## Sr3Al2SnO9 (P-3m1), neutral Al vacancy, 45-atom cell
r²SCAN results
density of states N(E) averaged over approximately EF ± 0.4 eV: 0.681 states/eV per atom

## KRbAg2O4 (Amm2)
GGA-PBEsol results
bulk elastic modulus: 32 GPa

## triclinic RbCl3 (P-1), Cl-site Br (site 2 of 3), 1 of 18 replaced
PBE0-1/3 results
computed maximum bandgap in the neighbourhood of the Fermi energy: 5.363 eV
computed E_LUMO − E_HOMO: 5.363 eV

## tetragonal Al2Ni (I4/mmm), Al-site In (10-fold site), 1 of 20 replaced
DFT-LDA results
remark: doubtful: it includes the strain energy of another functional's geometry
substitution energy: 0.7 eV

## orthorhombic ZnNi2SrF8 (Cmmm)
r²SCAN+rVV10 results
magnetization M: 0.3 μB/atom

## orthorhombic Al3Ta5 (Fmmm), Ta-site Hf (14-fold site), 1 of 20 replaced
optB86b-vdW results
remark: doubtful: it includes the strain energy of another functional's geometry
substitution energy: 0.2 eV

## cubic BaSnO3 (Pm-3m)
HSE results
computed maximum bandgap in the neighbourhood of the Fermi energy: 2.512 eV
computed E_LUMO − E_HOMO: 2.512 eV
experimental value: band gap 3.0 eV (cubic perovskite, indirect, approximate)

## tetragonal BiIn2Ti5 (I4/mmm)
PET-OMat-S (machine-learned potential) results
lowest zone-centre optic mode frequency (negative when imaginary): 85.10 cm⁻¹

## orthorhombic CuPd3Y4 (Pmm2), neutral antisite Pd on the Cu sublattice, 32 atoms per supercell, pure elements as reference
GGA-PBEsol results
defect formation enthalpy ΔHf: -1.3 eV

## tetragonal OsRb2Cl4Br2 (I4/mmm)
GGA-PBEsol results
magnetization M: 0.2 μB/atom

## tetragonal PtFeTa4 (P4/mcc), (101) facet, 7.9-Å-thick slab
GGA-PBEsol results
electron work function: 4.5 eV

## orthorhombic NiZrGe (Pnma), (001) facet, 3.6-Å-thick slab
HISS results
electron work function: 3.4 eV

## LuScS2Br2, Se substituting for Br (next to 2 Lu) in a sheet, 1 in 12
r²SCAN results
conduction band minimum below the vacuum level: 6.1 eV

## orthorhombic ordered Sn0.5Ge0.5O2 (Pmmm), (100) facet, 7.6-Å-thick slab
DFT-LDA results
IP: 6.6 eV

## SrRhBi (P21/m), (010) surface, 4.5 Å film
r²SCAN results
computed energy band gap: 0.0 eV

## tetragonal In3CuAs2Te2 (P-4m2)
r²SCAN+rVV10 results
computed E_LUMO − E_HOMO: 0.047 eV

## cubic Al6Mn2YLa (Fm-3m)
r²SCAN results
density of states N(E) averaged over approximately EF ± 0.4 eV: 0.339 states/eV per atom
VRH shear modulus G: 54.72 GPa
polycrystalline Young's modulus (Hill): 137.3 GPa
enthalpy of mixing ΔH_mix from the Pm-3m end members LaMnAl3 and YMnAl3: 3.372 meV/atom
Hill-averaged Poisson ratio: 0.254
speed of sound (longitudinal, polycrystalline): 6.165 km s⁻¹

## cubic InCa6O8 (Fm-3m), neutral antisite In on the Ca sublattice, 30 atoms per supercell, pure elements as reference
MS-B86bl results
remark: doubtful: it includes the strain energy of another functional's geometry
defect formation enthalpy ΔHf: 1.2 eV

## tetragonal Zr5Sc4 (I4/mmm)
PET-MAD-S 1.6 (machine-learned potential) results
mean atomic volume: 24 Å³/atom

## gamma-ZrH (P42/mmc)
PET-MAD-S 1.6 (machine-learned potential) results
mean atomic volume: 13 Å³/atom
experimental value: volume 13.01 Å³/atom (diffraction)

## Li3NdBi2 (P-3m1), (10-10) surface, 4.0 Å film
PBEsol+SOC results
density of states N(E) averaged over approximately EF ± 0.2 eV: 1.284 states/eV per atom
largest atomic spin magnetic moment: 3.162 μ_B
maximum absolute local orbital moment: 2.846 μ_B

## tetragonal FeMnNi2 (P4/mmm)
PET-OMat-S (machine-learned potential) results
mean atomic volume: 11 Å³/atom

## tetragonal Ga2CuPtY (P4/nmm), Y-site Zr, 1 of 6 replaced
r²SCAN+D3(BJ)-ATM+SOC results
density of states N(E) averaged over approximately EF ± 0.4 eV: 0.483 states/eV per atom

## scheelite calcium tungstate, W-site Fe, with 25% iron
PBEsol+SOC results
total spin magnetic moment of the cell: 1.999 μ_B
largest atomic spin magnetic moment: 1.235 μ_B
maximum absolute local orbital moment: 0.022 μ_B